monoclinic ScAuBr4 (C2/m, No. 12) was studied in HSEsol, where its calculated band gap equals 1.8 eV.
Within WC, trigonal SiSn (P3m1, No. 156) is found to have a calculated band gap of 0.0 eV.
Within PBE0@PBE, defect chalcopyrite Al2CdTe4 (I-4, No. 82) is found to have a calculated band gap of 3.0 eV.
LiHS (Ama2) was studied in PW91, where its calculated band gap equals 3.4 eV.
Within GFN1-xTB (tight binding), rhombohedral NbSi6C7 (R3m, No. 160) (+2% biaxial strain in the (0001) plane) is found to have a calculated band gap of 0.0 eV.
Experiment gives TiO2 (TiO2(B)) a band gap of 3.0 eV (n-type). Within HSE06, tetragonal titania (P42/nmc, No. 137) is found to have a calculated band gap of 4.0 eV.
hexagonal Al2SeS (P-6m2, No. 187) (+1.5% biaxial strain in the (0001) plane) was studied in HSE06@PBE, where its calculated band gap equals 1.9 eV.
Within WC, monoclinic NbTaLiNaO6 (C2, No. 5) is found to have a calculated band gap of 3.8 eV.
In experiments on BaTiO3 (perovskite), the band gap is 3.2 eV (approximate, undoped). Within GW (G₀W₀@PBE), rhombohedral BTO is found to have a calculated band gap of 3.9 eV.
Within HSEsol, monoclinic CaBa2B2O6 (C2/m, No. 12) is found to have a calculated band gap of 5.8 eV.
Within GFN1-xTB (tight binding), monoclinic MoW3TeSe7 (Pm, No. 6) (-1.5% biaxial strain in the (001) plane) (remark: doubtful: it relaxed to a cell whose proportions differ from the given one's by over 8%) is found to have a calculated band gap of 0.0 eV.
Within HSE06@PBE, monoclinic Zn2CdMgO4 (Pm, No. 6) (+2% biaxial strain in the (100) plane) is found to have a calculated band gap of 2.3 eV.
Within PBE, YSc2AlN4 (C2/m) (+2% biaxial strain in the (100) plane) is found to have a calculated band gap of 0.5 eV.
orthorhombic Ti2HfO6 (C222, No. 21) was studied in PBEsol0, where its calculated band gap equals 6.0 eV.
Experiment gives unstrained LiNbO3 (trigonal, R3c) a band gap of 4.2 eV (single crystal). Within GLLB-SC, trigonal LN (+2.4% uniaxial strain along [11-20], other dimensions held) is found to have a calculated band gap of 5.9 eV.
tetragonal aluminium vanadate (P-421m, No. 113) was studied in PBE0, where its calculated band gap equals 2.8 eV.
Experimentally, BN (phase not stated) has a band gap of 6.0 eV (indirect). Within GW (G₀W₀@PBE), BN (Fm-3m) is found to have a calculated band gap of 1.5 eV.
As measured, ScN (Fm-3m) has a band gap of 1.2 eV (rock salt, ARPES). cubic scandium mononitride was studied in HSE06, where its calculated band gap equals 0.9 eV.
As measured, KI (rocksalt, Fm-3m) has a band gap of 6.3 eV (80 K, direct, Γ15(3/2)-Γ1 interband threshold, optical absorption). cubic potassium iodide (Pm-3m, No. 221) was studied in GW (G₀W₀@LDA), where its calculated band gap equals 5.1 eV.
Within PW91, rock-salt lanthanum phosphide is found to have a calculated band gap of 0.0 eV.
In experiments on unstrained SnSe2 (phase not stated), the band gap is 1.0 eV (indirect, bulk). Within HSE06, 4H-tin(IV) selenide (-4.5% biaxial strain in the (0001) plane) is found to have a calculated band gap of 0.6 eV.
Within r²SCAN, orthorhombic iron oxyfluoride (Pmn21, No. 31) (-3.6% biaxial strain in the (001) plane, other dimensions held) is found to have a calculated band gap of 1.6 eV.
Within mBJ, cubic Y2Mg3Sb4 (P-43m, No. 215) is found to have a calculated band gap of 1.5 eV.
tetragonal LiNaCl2 (P4/mmm, No. 123) (-3% biaxial strain in the (001) plane) was studied in B3LYP, where its calculated band gap equals 7.3 eV.